r²SCAN predicts that the CoNiSi(100) surface (Pmn21, No. 31) (slab thickness = 3.7 Å) has a vacuum work function of 4.73 eV.

r2SCAN+SOC gives the θ-tantalum mononitride(11-20) surface (slab thickness = 10.3 Å) a vacuum work function of 4.58 eV. Measurements on TaN (phase not stated) find a work function of 4.3 eV (film, approximate, gate metal).

PBEsol predicts that a film with its surfaces parallel to the (110) planes of iron (thickness ~11 Å, Ir replacing the outermost Fe atoms) (remark: doubtful) has a vacuum work function of 5.09 eV.

r2SCAN+rVV10 gives the (111) surface of Pt3Hg (Pm-3m) (9.3 Å film) a vacuum work function of 5.23 eV.

PBEsol predicts that the KCu3S2(100) surface (C2/m, No. 12) (slab thickness = 6.6 Å) has a vacuum work function of 3.36 eV.

PBE gives the ordered NiGe0.5Si0.5(010) surface (P21/m, No. 11) (slab thickness = 3.4 Å) a vacuum work function of 4.54 eV.

LDA gives the hexagonal chromium disilicide(0001) surface (slab thickness = 12.6 Å) (remark: doubtful) a vacuum work function of 4.47 eV. Experiment gives CrSi2 (P6222) a work function of 3.9 eV (approximate mid-value of reported values).

PBE+D3(BJ) predicts that a two-dimensional structure of ordered Hf0.5Zr0.5STe (Pm, No. 6) (2-layer-thick film) (remark: doubtful) has a vacuum work function of 4.85 eV.

RPBE predicts that the (110) surface of InBi (F-43m) (14.5 Å film) has a vacuum work function of 4.02 eV.

PBEsol predicts that the (001) surface of ZrGeSi (C2/c) (11.3 Å film) has a vacuum work function of 3.59 eV.

r²SCAN predicts that the Zr2Al(101) surface (I4/mcm, No. 140) (slab thickness = 4.2 Å) has a vacuum work function of 3.74 eV.

PBE gives a film with its surfaces parallel to the (0001) planes of elemental silver (thickness ~7 Å, Cu replacing the outermost Ag atoms) (remark: doubtful) a vacuum work function of 4.57 eV.

PBEsol gives the (110) surface of rock-salt LuSe (Fm-3m) (3.9 Å film) a vacuum work function of 3.20 eV.

PBEsol gives the HfRe2(10-10) surface (P63/mmc, No. 194) (slab thickness = 9.0 Å) a vacuum work function of 4.10 eV.

PBEsol predicts that the HfMoP2(010) surface (Imm2, No. 44) (slab thickness = 5.1 Å) has a vacuum work function of 4.45 eV.

PBEsol predicts that a neutral sulfur antisite on the selenium site (SSe) in a sheet of ZrSnS2Se2 (36-atom simulation cell) has a vacuum work function of 6.29 eV.

PBE predicts that the (110) surface of CsCl-type RuSi (Pm-3m) (10.4 Å film) has a vacuum work function of 4.89 eV.

r²SCAN gives the SrCu2Sb2(100) surface (P4/nmm, No. 129) (slab thickness = 6.8 Å) a vacuum work function of 4.16 eV.

PBEsol predicts that the PdCoO2 delafossite(11-20) surface (slab thickness = 7.2 Å) has a vacuum work function of 4.58 eV. Experimentally, PdCoO2 (R-3m) has a work function of 7.8 eV (single crystal, (0001) face, scanning tunnelling microscopy).

PBE+D3(BJ) predicts that the AgCuS2(010) surface (P21/c, No. 14) (slab thickness = 9.5 Å) has a vacuum work function of 5.53 eV.

optB88-vdW predicts that the IrAgSi2(100) surface (Pmn21, No. 31) (slab thickness = 7.1 Å) has a vacuum work function of 4.83 eV.

PBEsol predicts that the MnSiSb2(11-20) surface (P3m1, No. 156) (slab thickness = 8.1 Å) has a vacuum work function of 4.65 eV.

PBEsol predicts that the Mo6C5(110) surface (C2/m, No. 12) (slab thickness = 8.8 Å) has a vacuum work function of 4.12 eV.

PW91 predicts that the Co2CSe(100) surface (Pmn21, No. 31) (slab thickness = 8.3 Å) has a vacuum work function of 5.20 eV.